DFT results

Formula  Symmetry  Theory  Result  measured
ordered Sn3.5Ge0.5Si3C  Pm  r²SCAN  density 4.811 g/cm³; avg. NN distance rNN 2.337 Å; unit-cell parameter a 7.023 Å; unit-cell parameter b 4.043 Å; cell length c 13.52 Å; conventional-cell β 99.91 deg  -
RbIn3  I-4m2  GGA-PBEsol  density 5.216 g/cm³; avg. NN distance rNN 3.130 Å; unit-cell parameter a 7.048 Å; cell length c 16.53 Å; mean separation ⟨d⟩ between rubidium and its 16 closest neighbors 4.123 Å  -
AgAlCdHgS4  Ama2  HSE  density 5.025 g/cm³; avg. NN distance rNN 2.378 Å; unit-cell parameter a 7.879 Å; unit-cell parameter b 7.996 Å; cell length c 12.09 Å; mean separation ⟨d⟩ between cadmium and its 4 closest neighbors 2.512 Å  -
Hf2Zr4Sn2Ge  Amm2  r²SCAN  density 8.769 g/cm³; avg. NN distance rNN 2.858 Å; unit-cell parameter a 3.855 Å; unit-cell parameter b 13.23 Å; cell length c 7.660 Å; mean separation ⟨d⟩ between hafnium and its 11 closest neighbors 3.111 Å  -
Bi2SbAs5Te6  Pm  r²SCAN  density 6.606 g/cm³; avg. NN distance rNN 2.770 Å; unit-cell parameter a 7.163 Å; unit-cell parameter b 4.161 Å; cell length c 14.42 Å; conventional-cell β 100.7 deg  -
BiCdSbSn  I2_12_12_1  r²SCAN  density 6.387 g/cm³; avg. NN distance rNN 2.852 Å; unit-cell parameter a 6.581 Å; unit-cell parameter b 6.714 Å; cell length c 13.22 Å; mean separation ⟨d⟩ between bismuth and its 4 closest neighbors 2.916 Å  -
CsPbInBr6  P312  GGA-PBEsol  density 4.160 g/cm³; avg. NN distance rNN 2.824 Å; unit-cell parameter a 7.438 Å; cell length c 7.785 Å; average nearest-neighbor distance for bromine atoms 2.689 Å  -
Ag12AuIn3  Fmm2  r²SCAN  density 10.55 g/cm³; avg. NN distance rNN 2.919 Å; unit-cell parameter a 9.607 Å; unit-cell parameter b 11.88 Å; cell length c 10.12 Å; mean separation ⟨d⟩ between indium and its 12 closest neighbors 2.953 Å  -
Ge6PbSe6SnTe2  Pm  GGA-PBEsol  density 6.374 g/cm³; avg. NN distance rNN 2.765 Å; unit-cell parameter a 7.028 Å; unit-cell parameter b 4.054 Å; cell length c 13.83 Å; conventional-cell β 99.75 deg  -
Cu8GaSi2  Immm  r²SCAN  density 7.792 g/cm³; avg. NN distance rNN 2.415 Å; unit-cell parameter a 3.836 Å; unit-cell parameter b 6.203 Å; cell length c 11.36 Å; mean separation ⟨d⟩ between silicon and its 10 closest neighbors 2.466 Å  -
CoNiTe2Y6  Pm  r²SCAN  density 5.782 g/cm³; avg. NN distance rNN 2.869 Å; unit-cell parameter a 8.087 Å; unit-cell parameter b 3.935 Å; cell length c 8.501 Å; conventional-cell β 105.8 deg  -
Fe3Co4  Fmmm  r²SCAN  density 8.493 g/cm³; avg. NN distance rNN 2.455 Å; mean separation ⟨d⟩ between iron and its 12 closest neighbors 2.552 Å  -
Nb6Pd3PtTa6  R3  r²SCAN  density 12.95 g/cm³; avg. NN distance rNN 2.652 Å; unit-cell parameter a 7.312 Å; cell length c 17.92 Å; mean separation ⟨d⟩ between platinum and its 12 closest neighbors 2.885 Å; mean separation ⟨d⟩ between palladium and its 12 closest neighbors 2.893 Å  -
TiMo2NbTe7Se  Pm  r²SCAN+rVV10  density 6.986 g/cm³; avg. NN distance rNN 2.695 Å; unit-cell parameter a 6.259 Å; unit-cell parameter b 3.593 Å; cell length c 13.79 Å; conventional-cell β 90.02 deg  -
SiSe2  I-42d  r²SCAN  density 3.894 g/cm³; avg. NN distance rNN 2.289 Å; mean separation ⟨d⟩ between silicon and its 4 closest neighbors 2.289 Å  SiSe2 (phase not stated): density 3.665 g/cm³
Mg6SSe4Te  Cm  r²SCAN  density 3.224 g/cm³; avg. NN distance rNN 2.547 Å; unit-cell parameter a 21.92 Å; unit-cell parameter b 4.228 Å; cell length c 7.321 Å; conventional-cell β 109.4 deg  -
ordered ZrAgSi1.5Ge0.5  P-4m2  r²SCAN  density 6.667 g/cm³; avg. NN distance rNN 2.710 Å; mean separation ⟨d⟩ between germanium and its 8 closest neighbors 2.780 Å; mean separation ⟨d⟩ between silicon and its 8 closest neighbors 2.750 Å  -
AlGaInMn3  Pm  r²SCAN  density 6.738 g/cm³; avg. NN distance rNN 2.719 Å; mean separation ⟨d⟩ between gallium and its 12 closest neighbors 2.786 Å; mean separation ⟨d⟩ between indium and its 12 closest neighbors 2.829 Å  -
Ba3OS4Si  R3m  HSE  density 3.855 g/cm³; avg. NN distance rNN 2.344 Å; unit-cell parameter a 9.230 Å; cell length c 10.23 Å; average nearest-neighbor distance for oxygen atoms 1.625 Å; average nearest-neighbor distance for sulfur atoms 2.381 Å  -
AlIn2Ga3As2Sb4  C222  r²SCAN  density 6.555 g/cm³; avg. NN distance rNN 2.741 Å; unit-cell parameter a 3.137 Å; unit-cell parameter b 23.13 Å; cell length c 7.698 Å; mean separation ⟨d⟩ between indium and its 6 closest neighbors 3.002 Å  -
Na3Cu3P2Se8  P1  r²SCAN  density 4.161 g/cm³; avg. NN distance rNN 2.380 Å; unit-cell parameter a 6.474 Å; unit-cell parameter b 6.589 Å; cell length c 8.929 Å; mean separation ⟨d⟩ between selenium and its 2 closest neighbors 2.324 Å  -
ordered LaTe0.25Se0.5S1.25  P1  r²SCAN  density 5.466 g/cm³; avg. NN distance rNN 2.733 Å; unit-cell parameter a 4.245 Å; unit-cell parameter b 8.459 Å; cell length c 8.474 Å; average nearest-neighbor distance for selenium atoms 2.295 Å  -
Ca3Ag6SnSi5  Fmm2  r²SCAN  density 5.695 g/cm³; avg. NN distance rNN 2.626 Å; unit-cell parameter a 6.081 Å; unit-cell parameter b 18.39 Å; cell length c 10.70 Å; mean separation ⟨d⟩ between silicon and its 5 closest neighbors 2.547 Å  -
AsNOSi2  P2_1  HSE  density 3.440 g/cm³; avg. NN distance rNN 1.792 Å; unit-cell parameter a 5.181 Å; unit-cell parameter b 5.365 Å; cell length c 6.153 Å; conventional-cell β 114.6 deg  -
AlSe2Tl  I4/mcm  GGA-PBEsol  density 6.419 g/cm³; avg. NN distance rNN 2.609 Å; unit-cell parameter a 7.981 Å; cell length c 6.324 Å; mean separation ⟨d⟩ between aluminum and its 4 closest neighbors 2.424 Å  a = 8.131, c = 6.325 Å
N4V3Zr  Pm-3m  r²SCAN  density 6.435 g/cm³; avg. NN distance rNN 2.131 Å; unit-cell parameter a 4.262 Å; mean separation ⟨d⟩ between zirconium and its 6 closest neighbors 2.131 Å; mean separation ⟨d⟩ between vanadium and its 6 closest neighbors 2.131 Å  -
AsBa2SbZn  Cmc2_1  GGA-PBEsol  density 5.528 g/cm³; avg. NN distance rNN 2.900 Å; unit-cell parameter a 4.568 Å; unit-cell parameter b 17.00 Å; cell length c 8.304 Å; mean separation ⟨d⟩ between zinc and its 4 closest neighbors 2.783 Å  -
AgAu3In8  P422  GGA-PBEsol  density 10.33 g/cm³; avg. NN distance rNN 2.900 Å; mean separation ⟨d⟩ between silver and its 10 closest neighbors 2.917 Å; mean separation ⟨d⟩ between gold and its 10 closest neighbors 2.912 Å  -
AlInN4ScY  P2/m  HSE  density 5.937 g/cm³; avg. NN distance rNN 2.198 Å; unit-cell parameter a 5.442 Å; unit-cell parameter b 3.233 Å; cell length c 5.587 Å; conventional-cell β 109.3 deg  -
CsLi3TaNb3S12  R-3  HSE  density 4.208 g/cm³; avg. NN distance rNN 2.486 Å; unit-cell parameter a 13.06 Å; cell length c 7.999 Å; mean separation ⟨d⟩ between tantalum and its 6 closest neighbors 2.433 Å; mean separation ⟨d⟩ between niobium and its 6 closest neighbors 2.438 Å  -
Ge4Nb2Sb4TaV  I4mm  r²SCAN  density 8.847 g/cm³; avg. NN distance rNN 2.729 Å; unit-cell parameter a 5.250 Å; cell length c 16.28 Å; mean separation ⟨d⟩ between vanadium and its 9 closest neighbors 2.791 Å; mean separation ⟨d⟩ between tantalum and its 9 closest neighbors 2.807 Å  -
N2P3Sc4Ta  Imm2  r²SCAN  density 5.242 g/cm³; avg. NN distance rNN 2.381 Å; unit-cell parameter a 3.422 Å; unit-cell parameter b 5.001 Å; cell length c 17.83 Å; mean separation ⟨d⟩ between nitrogen and its 6 closest neighbors 2.386 Å  -